Calculated properties

breyite (CaSiO3) (P-1, #2)
functional: r²SCAN+rVV10
formation energy: -3.31 eV per atom
observed: formation enthalpy -1632 kJ/mol (wollastonite, 298 K)

B2 PtAl (Pm-3m, #221)
functional: r²SCAN
formation energy: -0.98 eV per atom
observed: PtAl (P213): formation enthalpy -199.9 kJ/mol (quoted from the de Boer and Pretorius compilations)

H1 Mn6 Ru2 (I4/mmm, #139)
functional: r²SCAN
formation energy: -0.10 eV per atom

O7 Pb2 Sb2 (Ima2, #46)
functional: r²SCAN
formation energy: -1.50 eV per atom

ScPtCu2 (Pmmn)
functional: r²SCAN
formation energy: -0.61 eV per atom

Cs2 Fe2 Mo6 O24 Zr1 (P-1, #2)
functional: r²SCAN+U
formation energy: -2.14 eV per atom

τ-MnAl (P4/mmm)
functional: r²SCAN
formation energy: -0.32 eV per atom
observed: MnAl (phase not stated): formation enthalpy -43.4 kJ/mol, or -0.225 eV/atom

ordered In0.25Ga0.75Se (P63mc, #186)
functional: r²SCAN
formation energy: -0.67 eV per atom

TlGaSe2 (I4/mcm)
functional: r²SCAN
formation energy: -0.68 eV per atom

Dy5Ru2Te2 (Cmce)
functional: r²SCAN
formation energy: -0.93 eV per atom

Ca1 Cd1 Hg2 (Fm-3m, #225)
functional: r²SCAN+rVV10
formation energy: -0.43 eV per atom

pyrite-type PtBi2 (Pa-3)
functional: r²SCAN
formation energy: -0.27 eV per atom

Sc2AlSi2 (P4/mbm)
functional: r²SCAN+rVV10
formation energy: -0.76 eV per atom

YCu2ScTe4 (P2/m)
functional: r²SCAN
formation energy: -0.98 eV per atom

bct Sn (I4/mmm, #139)
functional: r²SCAN
formation energy: 0.23 eV per atom
observed: formation enthalpy -0.5 kcal/mol (II)

Ru2SiB2 (Cmmm)
functional: r²SCAN
formation energy: -0.08 eV per atom

Pd3 Se8 (R-3, #148)
functional: r²SCAN
formation energy: -0.23 eV per atom

Cu2SiSe3 (Cc)
functional: r²SCAN
formation energy: -0.35 eV per atom

Ag1 La6 Pd2 (P-31m, #162)
functional: r²SCAN
formation energy: -0.28 eV per atom

Cd1 Cu2 Se2 Sn1 Te2 (Fmm2, #42)
functional: r²SCAN+rVV10
formation energy: -0.32 eV per atom

C1 P2 Sc4 (R-3m, #166)
functional: r²SCAN
formation energy: -1.04 eV per atom

Cu2Se3 (Pmma)
functional: r²SCAN
formation energy: -0.10 eV per atom

ZrGe2 (Cmcm)
functional: r²SCAN
formation energy: -0.63 eV per atom

O5 Sc2 Si1 (P-1, #2)
functional: r²SCAN
formation energy: -3.55 eV per atom

Ag2Mo2O7 (P-1)
functional: r²SCAN
formation energy: -1.58 eV per atom

CsReO4 (I41/a)
functional: r²SCAN
formation energy: -2.05 eV per atom
observed: CsReO4 (Pnma): formation enthalpy -1104 kJ/mol (evaluated thermochemical data)

Ga2 Mg1 Te4 (I-4, #82)
functional: HSE
formation energy: -0.61 eV per atom

GeSe (Cmcm)
functional: r²SCAN+rVV10
formation energy: -0.21 eV per atom
observed: GeSe (Pnma): formation enthalpy -50.3 kJ/mol (298.15 K, fluorine combustion calorimetry)

In1 Nb8 (I4/mmm, #139)
functional: r²SCAN
formation energy: -0.01 eV per atom

half-Heusler TaFeSb (F-43m)
functional: r²SCAN
formation energy: -0.19 eV per atom

Cr3 Te6 Tl2 (C2/m, #12)
functional: r²SCAN
formation energy: -0.43 eV per atom

In2 Rh6 Si1 (Fm-3m, #225)
functional: r²SCAN
formation energy: -0.31 eV per atom